Calculated properties

Formula  Space group  System  observed  Theory  Remark  Result
hafnium chromium carbide HfCrC₂  R3̄m, No. 166  -  -  GGA-PBEsol  -  calculated band gap 0.00 eV
SrBaRhO4  I4mm  -  -  r2SCAN meta-GGA  doubtful  magnetization M 0.16 Bohr magnetons per atom
mercury zinc telluride Hg₄ZnTe₅  I4̄m2, No. 119  -  -  Stillinger-Weber (force field)  -  cell volume per atom 32.5 Å3/atom
lanthanum bismuth lutetium oxide LaBiLu₂O₆  Pm, No. 6  -  -  GGA-PBE  -  volumetric mass density 8.916 g/cc; mean NN distance 2.274 Å; cell length a 5.996 Å; b-axis length 3.810 Å; c-axis length 6.474 Å; conventional unit cell angle β 91.59 deg
CuInGeSe₄  I4̄, No. 82  under biaxial strain of +2% in the (001) plane, other dimensions fixed  -  r2SCAN meta-GGA  -  mean NN distance 2.434 Å; shortest Se–X distance (X in the first shell) 2.393 Å; longest Se bond length in the first coordination shell 2.635 Å
alpha-GaPO4  P3121  at 16 GPa  GaPO4 (P3121) at ambient pressure: band gap 7.1 eV  HSEsol  -  calculated band gap 7.07 eV
CaNb2O6  Fm-3m  -  CaNb2O6 (Pbcn): highest zone-centre phonon 904 cm⁻¹ (powder, FT-Raman at room temperature)  SevenNet-0 (machine-learned potential)  without LO-TO splitting  maximum zone-center phonon frequency (no LO-TO splitting) 910 cm-1
InGaN2  Pmn21  -2% biaxial strain in the (001) plane  -  GGA-PBE  -  hole eff. mass (directional harmonic avg.) 0.147 m0; ΔE vs. the undeformed cell 11.16 meV atom⁻¹; mean biaxial stress (tension positive) -6.561 GPa